Computed values

GaNb3O9 (gallium niobium oxide) in Pmma was studied in hybrid DFT (HSE06), where its calculated Eg equals 3.71 eV.

KHg2Cl5 (potassium mercury chloride) in P21/m was studied in G0W0 with spin-orbit coupling, where its calculated Eg equals 4.53 eV.

NaGe2VO6 in C2/c was studied in hybrid DFT (HSE06), where its calculated Eg equals 3.35 eV.

As2SO6 in P21212 was studied in DD-r²SCANH with spin-orbit coupling, where its calculated Eg equals 7.21 eV.

wurtzite gallium(III) nitride in P63mc was studied in hybrid DFT (HSE06), where its calculated Eg equals 3.21 eV. In the lab, GaN (P63mc) shows a band gap of 3.5 eV (hexagonal, 0 K).

Co2GaGe (cobalt gallium germanide) in Fm-3m was studied in DFT (r2SCAN), where its calculated Eg equals 0.00 eV.

Within hybrid DFT (HSE06), SiS (silicon monosulfide) in Cmc21 is found to have a calculated Eg of 0.78 eV.

SnGe3O8 in Immm was studied in r²SCANh, where its calculated Eg equals 3.21 eV.

Within G0W0 with spin-orbit coupling, Ca3Ga3TaSi2O14 (catangasite) in P321 is found to have a calculated Eg of 6.81 eV.

BaNd2S4 in I-42d was studied in hybrid DFT (HSE06) (remark: 4f levels left out), where its calculated Eg equals 2.77 eV.

Within PBE0, K3HoSi2O7 in P63/mcm (remark: 4f levels left out) is found to have a calculated Eg of 6.08 eV.

Within hybrid DFT (HSE06), NiVO4 in C2/m is found to have a calculated Eg of 0.98 eV.

Within r²SCAN+rVV10, Cu2AsS4 in I-42m is found to have a calculated Eg of 0.00 eV.

Within r²SCAN+rVV10, α-Bi2O2(SeO3) is found to have a calculated Eg of 3.32 eV.

double perovskite lanthanum magnesium titanate was studied in DD-r²SCANH with spin-orbit coupling, where its calculated Eg equals 5.61 eV.

KLaNb2O7 (potassium lanthanum niobium oxide) in Amm2 was studied in DD-RSH-CAM with spin-orbit coupling, where its calculated Eg equals 4.45 eV.

Within an optimally tuned hybrid with spin-orbit coupling, ordered ZnSe0.8S0.2 in R3m is found to have a calculated Eg of 3.04 eV. As measured, ZnSe0.8S0.2 (P63mc) has a band gap of 2.84 eV (nanostructure, UV-vis absorption edge).

Within hybrid DFT (HSE06), ordered BeTe0.6Se0.4 in C2 is found to have a calculated Eg of 2.83 eV.

ZnBeO2 (zinc beryllium oxide) in Pna21 was studied in r²SCANh, where its calculated Eg equals 4.52 eV.

Within hybrid DFT (HSE06), GeAsN3 in P21 is found to have a calculated Eg of 3.96 eV.

Within hybrid DFT (HSE06), Hg2CdSe2S in Imm2 is found to have a calculated Eg of 0.49 eV.

pyrite-type magnesium ditelluride was studied in hybrid DFT (HSE06), where its calculated Eg equals 1.89 eV.

Within HSE06 with spin-orbit coupling, Be2Si2As3P in C2 is found to have a calculated Eg of 1.51 eV.

MgIn10O16 (magnesium indium oxide) in R3m was studied in hybrid DFT (HSE06), where its calculated Eg equals 2.49 eV.

Within hybrid DFT (HSE06), Mg2Al2Se5 (magnesium aluminum selenide) in P-3m1 is found to have a calculated Eg of 2.14 eV.

Within DFT (r2SCAN), Gd2Ti2O5Te2 in I4/mmm is found to have a calculated Eg of 0.00 eV.

Al2CS in P-3m1 was studied in optB86b-vdW, where its calculated Eg equals 2.49 eV.

Within hybrid DFT (HSE06), Nb2AsO6F in Imma is found to have a calculated Eg of 2.90 eV.

Ga2Si2O7 in P21/c was studied in hybrid DFT (HSE06), where its calculated Eg equals 5.81 eV.

Sc3Zr5N8 (scandium zirconium nitride) in R-3m was studied in DFT (r2SCAN), where its calculated Eg equals 0.00 eV.

Within DFT (r2SCAN), MgCr2S4 (magnesium thiochromite) in C2/m is found to have a calculated Eg of 1.59 eV.

Within DFT (r2SCAN), ScTiN2 in P4/mmm is found to have a calculated Eg of 0.00 eV.